First-principles data

[PET-OMat-S (machine-learned potential)] PtNiSi2 in Pmn21, +1.2% uniaxial strain along [100]: cell volume per atom = 13.9 Å³/atom
[optB86b-vdW] Be in P63/mmc, hexagonal, biaxially strained by +0.8% in the (0001) plane: cell volume per atom = 8.1 Å³/atom; vs observed: unstrained Be (P63/mmc): volume = 8.11 Å³/atom (diffraction)
[MACE-MPA-0 (machine-learned potential)] Ti2HfSiO8 in C2/m, monoclinic, biaxially strained by -2% in the (001) plane: cell volume per atom = 10.2 Å³/atom
[GGA-PBEsol] Pt2Ge in P63/mmc, hexagonal, at 20 GPa: cell volume per atom = 14.0 Å³/atom
[GGA-PBEsol] AlTi4N3 in P63/mmc, hexagonal, ε_[0001] = -1.5%, uniaxial: cell volume per atom = 11.0 Å³/atom; vs observed: unstrained AlTi4N3 (P63/mmc): volume = 11.33 Å³/atom (diffraction)
[SevenNet-l3i5 (machine-learned potential)] Ga5PAs4 in R3m: cell volume per atom = 23.1 Å³/atom
[GGA-PBE] CsCdF2I in Pmmm, -0.5% biaxial strain in the (001) plane: cell volume per atom = 27.6 Å³/atom
[GGA-PBE] klockmannite CuSe in P63/mmc, at 10 GPa: cell volume per atom = 18.6 Å³/atom; vs observed: CuSe (P63/mmc) at ambient pressure: volume = 19.31 Å³/atom (diffraction)